Simulation summary

| compound | symmetry | system | method | remark | net magnetic moment μ [μB per atom] | measured |
|---|---|---|---|---|---|---|
| CsCl-type FeCo | - | (001) biaxial strain, ε_∥ = -3.6%, ε_⊥ = 0 | DFT (r2SCAN) | - | 2.32 | FeCo (Pm-3m): net moment = 2.42 μB/atom (at room temperature, by vibrating sample magnetometry, on an annealed powder) |
| FeMg3F8 | #65 | - | PBEsol+U | - | 0.33 | - |
| VTi2NbO8 | #8 | - | DFT (r2SCAN) | - | 0.17 | - |
| hexagonal Gd2O3 | #164 | - | B3LYP | - | 2.80 | - |
| hexagonal SnFe3 | - | ferromagnetic | MS2 | - | 1.81 | SnFe3 (P63/mmc): saturation moment per atom = 1.7 μB (single crystal, 2 K, SQUID magnetometry) |
| stannite SnMnCu2Se4 | #121 | - | DFT (r2SCAN) | - | 0.62 | - |
| MoV2WO10 | #81 | +2% uniaxial deformation along [100], cell otherwise fixed | hybrid DFT (HSE06) | - | 0.14 | - |
| VCd2ScO6 | #36 | - | DFT (r2SCAN) | - | 0.00 | - |
| Cr2ZnO4 | #141 | under biaxial strain of +2.25% in the (001) plane | DFT (PBEsol) | - | 0.00 | - |
| Mn2YBaO5 | #123 | ferromagnetic | LAK | - | 0.98 | Mn2YBaO5 (P4/nmm): saturation moment per atom = 0.1056 μB (powder, magnetization) |
| V2CrSr2O9 | #9 | - | DFT (r2SCAN) | - | 0.14 | - |
| Ni3PtFe3 | #160 | under biaxial strain of -2.4% in the (0001) plane | DFT (PBE) | - | 1.44 | - |
| NiCo5Nb2Ti2 | #123 | uniaxial strain ε = +1.5% along [110] | DFT (LDA) | - | 0.19 | - |
| VSrKO4 | #19 | - | DFT (r2SCAN) | - | 0.00 | - |
| rock-salt CrN | Fm-3m | - | WC | not the ground state | 1.16 | - |
| Al6Ru4EuLa | #191 | - | DFT (PBEsol) | - | 0.58 | - |
| Fe2RhCo | Fm-3m | - | DFT (PBE) | - | 2.14 | - |
| CoPtGeSi | Pmm2 | - | DFT (PBE) | doubtful | 0.06 | - |
| MnCdS2 | #8 | uniaxial strain ε = +2.4% along [100] | DFT (LDA) | - | 0.00 | - |
| NbRuSr2O6 | #87 | under biaxial strain of -1.5% in the (001) plane | hybrid DFT (HSE06) | - | 0.10 | - |
| ReTiW2S8 | #156 | uniaxial strain ε = +1% along [11-20] | PBE+D3(BJ) | - | 0.03 | - |
| FeIr2NbO8 | Imm2 | - | LAK | - | 0.01 | - |
| OsZrSr3O7 | #107 | - | optB88-vdW | - | 0.01 | - |
| ZnMn2S4 | Fd-3m | - | DFT (PBE) | - | 0.57 | - |